tungsten(VI) oxide in Pm-3m, -0.5% biaxial strain in the (001) plane by PET-OMat-S (machine-learned potential) (remark: without LO-TO splitting) → maximum zone-center phonon frequency (no LO-TO splitting) 646 cm⁻¹
LiCaBi intermetallic in F-43m by revPBE (remark: without LO-TO splitting) → maximum zone-center phonon frequency (no LO-TO splitting) 221 cm⁻¹
ordered Sn0.125Si0.875 in P-43m, +1% biaxial strain in the (001) plane, other dimensions held by GFN1-xTB (tight binding) (remark: without LO-TO splitting) → maximum zone-center phonon frequency (no LO-TO splitting) 423 cm⁻¹
MnPtNi2 in Pmmm by SevenNet-l3i5 (machine-learned potential) (remark: not the ground state; without LO-TO splitting) → maximum zone-center phonon frequency (no LO-TO splitting) 246 cm⁻¹
hexagonal tungsten carbide in P-6m2 by r2SCAN (remark: without LO-TO splitting) → maximum zone-center phonon frequency (no LO-TO splitting) 619 cm⁻¹
rock-salt vanadium carbide, at 10 GPa by PBEsol (remark: without LO-TO splitting) → maximum zone-center phonon frequency (no LO-TO splitting) 605 cm⁻¹
GaSeTeTl in P-6m2 by PET-MAD-S 1.6+D3(BJ) (machine-learned potential) (remark: without LO-TO splitting) → maximum zone-center phonon frequency (no LO-TO splitting) 288 cm⁻¹
rutile tin dioxide in P42/mnm, +1.5% uniaxial strain along [100], other dimensions held by PW91 (remark: without LO-TO splitting) → maximum zone-center phonon frequency (no LO-TO splitting) 705 cm⁻¹ [expt.: unstrained SnO2 (rutile, P42/mnm): highest zone-centre phonon 776 cm⁻¹ (single crystal, B2g, Raman)]
hexagonal diamond silicon, +1% uniaxial strain along [1-100] by PBEsol (remark: without LO-TO splitting) → maximum zone-center phonon frequency (no LO-TO splitting) 501 cm⁻¹ [expt.: unstrained Si (4-layer polytype, P63/mmc): highest zone-centre phonon 516 cm⁻¹ (powder, Raman at room temperature)]
As2Ga4PSb in Cm by PET-MAD-S 1.6+D3(BJ) (machine-learned potential) (remark: without LO-TO splitting) → maximum zone-center phonon frequency (no LO-TO splitting) 347 cm⁻¹
MoSn2 intermetallic in P6222, +1.6% biaxial strain in the (0001) plane, other dimensions held by PBEsol (remark: without LO-TO splitting) → maximum zone-center phonon frequency (no LO-TO splitting) 205 cm⁻¹
4H-SiC in P63mc, +1% biaxial strain in the (0001) plane by PBE (remark: without LO-TO splitting) → maximum zone-center phonon frequency (no LO-TO splitting) 885 cm⁻¹ [expt.: unstrained SiC (3C (zinc blende), F-43m): highest zone-centre phonon 797.5 cm⁻¹ (292 K, FTIR reflectance)]
SbI3 in P63 by LDA (remark: doubtful; without LO-TO splitting) → maximum zone-center phonon frequency (no LO-TO splitting) 139 cm⁻¹ [expt.: SbI3 (R-3): highest zone-centre phonon 177 cm⁻¹ (powder, Au mode, dispersed in Nujol, infrared absorption)]
titanium niobium vanadium oxide (Ti2NbVO8) in Cmm2 by MACE-MPA-0 (machine-learned potential) (remark: without LO-TO splitting) → maximum zone-center phonon frequency (no LO-TO splitting) 763 cm⁻¹
CaZrO3 in P3m1, -1% biaxial strain in the (0001) plane by LDA (remark: without LO-TO splitting) → maximum zone-center phonon frequency (no LO-TO splitting) 628 cm⁻¹
B2NP in R3m by PBEsol (remark: without LO-TO splitting) → maximum zone-center phonon frequency (no LO-TO splitting) 987 cm⁻¹
PbSeTeZn in P3m1 by PBE (remark: without LO-TO splitting) → maximum zone-center phonon frequency (no LO-TO splitting) 210 cm⁻¹
manganese cobalt arsenide (MnCoAs) in P4/nmm by PET-OMat-S (machine-learned potential) (remark: without LO-TO splitting) → maximum zone-center phonon frequency (no LO-TO splitting) 304 cm⁻¹
ordered Ga0.5Al0.5N in P3m1 by PBEsol (remark: without LO-TO splitting) → maximum zone-center phonon frequency (no LO-TO splitting) 767 cm⁻¹
Al4Se3S in P3m1 by PET-MAD-S 1.6+D3(BJ) (machine-learned potential) (remark: without LO-TO splitting) → maximum zone-center phonon frequency (no LO-TO splitting) 453 cm⁻¹
ordered Hf0.5Zr0.5O2 in P-4m2, +3.6% biaxial strain in the (001) plane by MACE-MPA-0+D3(BJ) (machine-learned potential) (remark: without LO-TO splitting) → maximum zone-center phonon frequency (no LO-TO splitting) 611 cm⁻¹
C2HfSi in P-4m2 by PET-OMat-S (machine-learned potential) (remark: without LO-TO splitting) → maximum zone-center phonon frequency (no LO-TO splitting) 731 cm⁻¹
cuprite copper(I) oxide by WC (remark: without LO-TO splitting) → maximum zone-center phonon frequency (no LO-TO splitting) 660 cm⁻¹ [expt.: highest zone-centre phonon 79 meV, or 637 cm⁻¹ (Γ4- (Γ15-) mode)]
AlGaNP in P3m1, -1.2% uniaxial strain along [11-20] by PBEsol (remark: without LO-TO splitting) → maximum zone-center phonon frequency (no LO-TO splitting) 665 cm⁻¹
yttrium scandium germanide (YScGe) in I4/mmm by PET-OMat-S (machine-learned potential) (remark: without LO-TO splitting) → maximum zone-center phonon frequency (no LO-TO splitting) 241 cm⁻¹
MnFe2Ni9 intermetallic in Cmmm by PET-OMat-S (machine-learned potential) (remark: without LO-TO splitting) → maximum zone-center phonon frequency (no LO-TO splitting) 285 cm⁻¹
ordered K2Te0.75Se0.25 in Pm-3m by MACE-MPA-0+D3(BJ) (machine-learned potential) (remark: without LO-TO splitting) → maximum zone-center phonon frequency (no LO-TO splitting) 137 cm⁻¹
mercury barium cadmium oxide (HgBa2CdO4) in P4/mmm by MACE-MPA-0 (machine-learned potential) (remark: without LO-TO splitting) → maximum zone-center phonon frequency (no LO-TO splitting) 595 cm⁻¹
ordered Si0.5Sn0.5 in Pmma, +1.5% biaxial strain in the (001) plane by PET-MAD-S 1.6 (machine-learned potential) (remark: without LO-TO splitting) → maximum zone-center phonon frequency (no LO-TO splitting) 412 cm⁻¹
indium monotelluride in R3m by PBE+D3 (remark: without LO-TO splitting) → maximum zone-center phonon frequency (no LO-TO splitting) 206 cm⁻¹
gallium aluminum arsenide (GaAl2As3) in Imm2 by PBEsol (remark: without LO-TO splitting) → maximum zone-center phonon frequency (no LO-TO splitting) 356 cm⁻¹
potassium scandium silver sulfide (KSc2AgS4) in P2/m by PET-MAD-S 1.6 (machine-learned potential) (remark: without LO-TO splitting) → maximum zone-center phonon frequency (no LO-TO splitting) 347 cm⁻¹